First-principles data

Sr6ZnGa (space group Cmmm, no. 65) | HSEsol | N(E) within ~0.2 eV of EF 0.527 states/eV per atom
V2CoMg (space group F-43m, no. 216) | PBEsol+SOC | N(E) within ~0.2 eV of EF 0.517 states/eV per atom | highest spin moment of any atom 1.922 μ_B | max. abs. orbital moment on a single atom 0.023 μ_B
Ag2CuIn (space group P3m1, no. 156), under 16 GPa | WC (remark: doubtful) | N(E) within ~0.2 eV of EF 0.238 states/eV per atom | average band velocity magnitude at EF 11.28 10⁵ m/s
TaNb9 (space group P4/mmm, no. 123), +1% (001) biaxial strain | r2SCAN (remark: doubtful: the k-mesh, or the interpolation on it, may be too coarse) | N(E) within ~0.2 eV of EF 1.539 states/eV per atom
MnPd5Si (space group P4/mmm, no. 123), +3.6% (001) biaxial strain | MS1 | N(E) within ~0.2 eV of EF 0.375 states/eV per atom | near-EF spin polarization 3.21 % | highest spin moment of any atom 4.140 μ_B
Zr2W3Cr (space group R-3m, no. 166) | r2SCAN | N(E) within ~0.2 eV of EF 0.464 states/eV per atom
Mn2Ta2CSi2 (space group I4/mmm) | PBEsol+SOC | N(E) within ~0.2 eV of EF 0.697 states/eV per atom | highest spin moment of any atom 0.622 μ_B | max. abs. orbital moment on a single atom 0.003 μ_B
PrAgAl3 (space group I4mm, no. 107), +0.75% (100) biaxial strain | PBEsol | N(E) within ~0.2 eV of EF 1.781 states/eV per atom | near-EF spin polarization 81.72 % | highest spin moment of any atom 2.102 μ_B | E_strained − E_unstrained 0.956 meV atom⁻¹ | average in-plane stress (σxx + σyy)/2 (tensile > 0) 1.035 GPa
Ta2Au3 (space group I4/mmm), -1% uniaxial strain along [100] | AM05 | N(E) within ~0.2 eV of EF 0.588 states/eV per atom
WSe2 (space group P2_1/m, no. 11) | r²SCAN+D3(BJ) (remark: doubtful) | N(E) within ~0.2 eV of EF 0.141 states/eV per atom
LiPt3 (space group Pm-3m, no. 221), in the ErPt3 lattice | rVV10+U+SOC (remark: doubtful) | N(E) within ~0.2 eV of EF 0.819 states/eV per atom
FePd2PtNi4 (space group Pmmm, no. 47), in the FeCo2PtNi4 lattice | r²SCAN+rVV10 | N(E) within ~0.2 eV of EF 0.875 states/eV per atom | near-EF spin polarization -63.34 % | highest spin moment of any atom 3.186 μ_B
PdNi3GeSi3 (space group R3, no. 146), uniaxial [11-20] strain of -1% | PBEsol | N(E) within ~0.2 eV of EF 0.365 states/eV per atom | E_strained − E_unstrained 0.407 meV atom⁻¹ | stress along the uniaxial loading direction (positive for tension) -1.102 GPa
BaSrAu4Sn4 (space group P4mm, no. 99) | r2SCAN (remark: doubtful: the k-mesh, or the interpolation on it, may be too coarse) | N(E) within ~0.2 eV of EF 0.434 states/eV per atom
MnPd (space group P4/mmm, no. 123), under 6 GPa | HSE06 (remark: not the ground state) | N(E) within ~0.2 eV of EF 0.305 states/eV per atom | near-EF spin polarization -17.47 % | highest spin moment of any atom 4.421 μ_B; vs experiment: MnPd (CuAuI type, P4/mmm) at ambient pressure: ordered moment 4.4 μB (for Mn, 298 K, neutron diffraction)
La2RhPdB2N2 (space group P-4m2, no. 115) | r2SCAN | N(E) within ~0.2 eV of EF 0.287 states/eV per atom | shear modulus (VRH average) 72.63 GPa | E_Hill 189.7 GPa | elastic constant C11 227.9 GPa | elastic constant C12 121.7 GPa | elastic constant C13 122.0 GPa
CaLaZn (space group I4mm, no. 107), uniaxial [100] strain of -0.8% | TM | N(E) within ~0.2 eV of EF 0.925 states/eV per atom | average band velocity magnitude at EF 2.617 10⁵ m/s
Pd3Si4 (space group R-3m, no. 166), +2.4% (0001) biaxial strain | LDA | N(E) within ~0.2 eV of EF 0.333 states/eV per atom
B20 MnSi, +1% (110) biaxial strain | PBEsol | N(E) within ~0.2 eV of EF 0.678 states/eV per atom | near-EF spin polarization -39.36 % | highest spin moment of any atom 0.981 μ_B | E_strained − E_unstrained 3.045 meV atom⁻¹ | average in-plane stress (σxx + σyy)/2 (tensile > 0) 4.534 GPa; vs experiment: unstrained MnSi (P213): ordered moment 0.4 μB (for Mn, roughly, in the limit of 0 K)
Ag4Sn (space group C2/m, no. 12) | optB88-vdW (remark: doubtful) | N(E) within ~0.2 eV of EF 0.267 states/eV per atom
BaPt2BiSb (space group P2_1/m, no. 11) | PBEsol (remark: doubtful) | N(E) within ~0.2 eV of EF 0.553 states/eV per atom
TaRuCo2 (space group I4/mmm) | WC | N(E) within ~0.2 eV of EF 0.810 states/eV per atom | average band velocity magnitude at EF 3.025 10⁵ m/s
Gd4BiSbS4 (space group P4/mmm) | PBEsol | N(E) within ~0.2 eV of EF 0.562 states/eV per atom | near-EF spin polarization 0.34 % | highest spin moment of any atom 6.906 μ_B
WPt4 (space group I4/m, no. 87) | r2SCAN | N(E) within ~0.2 eV of EF 0.795 states/eV per atom